Computed values

Compound & Space group & Functional & v$_{t}$ (polycrystal) [km s⁻¹] & Debye temperature (elastic) [K] & measured \\
\hline
Cd$_{2}$HgZnSe$_{4}$ & No. 46 & Stillinger-Weber (force field) & 2.101 & 234.0 & - \\
B19 MoIr & - & PBEsol & 3.425 & 464.6 & - \\
In4NP2As & I-42m & PET-OMat-S (machine-learned potential) & 2.449 & 281.5 & - \\
YCu & Cmcm & r2SCAN & 1.621 & 196.3 & YCu (Pnma): Debye temperature = 260 K (calorimetric, calorimetry 2-80 K) \\